HSE06+D3(BJ) predicts that Hg2PI2 (space group P-1) has an average volume per atom of 31.0 A^3/atom. PET-OMAD-S (machine-learned potential) predicts that CaAgBi (space group F-43m) has an average volume per atom of 26.9 A^3/atom. hybrid DFT (HSE06) predicts that In3AlP2 (space group Ibam) has an average volume per atom of 23.6 A^3/atom. mBEEF gives PtSi2Zr2 (space group P4/mbm) an average volume per atom of 16.5 A^3/atom. DFT (PBEsol) gives In2Al2N3P (space group P3m1) an average volume per atom of 14.7 A^3/atom. hybrid DFT (HSE06) gives Ti8Fe3Ni (space group P422) an average volume per atom of 14.8 A^3/atom. When unstrained GeO2 (P42/mnm) is measured, the volume is 9.20 Å³/atom (diffraction). PET-MAD-S 1.6+D3(BJ) (machine-learned potential) predicts that β-cristobalite-type GeO2 (space group I-42d) (-1.2% uniaxial strain along [001]) has an average volume per atom of 15.6 A^3/atom. DFT (PBEsol) gives FeMnNi (space group I4mm) (remark: doubtful) an average volume per atom of 10.4 A^3/atom. PET-MAD-S 1.6 (machine-learned potential) predicts that MgVPb (space group P4/nmm) (at 4 GPa) has an average volume per atom of 19.5 A^3/atom. DFT (r2SCAN) predicts that cubic aluminum phosphide (-0.8% biaxial strain in the (111) plane) has an average volume per atom of 20.2 A^3/atom. WC predicts that LaPdZnGe2 (space group I-4m2) has an average volume per atom of 18.9 A^3/atom. r²SCAN+D3(BJ) gives Mg2OS3Sn (space group Cm) an average volume per atom of 21.0 A^3/atom. Experimentally, RbI (Fm-3m) has a volume of 49.21 Å³/atom (diffraction). DFT (PBEsol) gives rock-salt rubidium iodide an average volume per atom of 48.6 A^3/atom. When Cl6NS2Sb (Immm) at ambient pressure is measured, the volume is 26.22 Å³/atom (diffraction). HSE06+D3 gives Cl6NS2Sb (space group Immm) (at 1 GPa) an average volume per atom of 25.2 A^3/atom. Experiment gives MgTe (P63mc) a volume of 32.42 Å³/atom (diffraction). mBEEF predicts that magnesium telluride (space group P42/mnm) has an average volume per atom of 35.2 A^3/atom. Experimentally, RuTi (Pm-3m) has a volume of 14.47 Å³/atom (diffraction). PET-OMat-S (machine-learned potential) predicts that RuTi (space group P4/mmm) has an average volume per atom of 14.6 A^3/atom. PET-MAD-S 1.6 (machine-learned potential) predicts that CdKNaS4Sn (space group I-4) has an average volume per atom of 26.7 A^3/atom. rVV10 gives PtPdTe3S (space group P3m1) an average volume per atom of 24.1 A^3/atom. hybrid DFT (HSE06) gives AsBSi2 (space group I-42d) (+0.75% biaxial strain in the (001) plane) an average volume per atom of 16.3 A^3/atom. Hartree-Fock gives CuGa2PSe2 (space group I-4m2) an average volume per atom of 23.6 A^3/atom. Measurements on unstrained Sb2Te3 (R-3m) find a volume of 31.97 Å³/atom (302 K, diffraction). SCAN+rVV10 gives tellurantimony (antimony telluride) (-0.8% uniaxial strain along [1-100]) an average volume per atom of 32.2 A^3/atom. PET-MAD-S 1.6 (machine-learned potential) gives BaPo3SSr5Te2 (space group Cm) an average volume per atom of 37.6 A^3/atom. TM predicts that SiTa (space group I41md) has an average volume per atom of 16.7 A^3/atom. MACE-MPA-0 (machine-learned potential) predicts that AlAs3In3P (space group R3m) (+3% uniaxial strain along [1-100]) has an average volume per atom of 27.5 A^3/atom.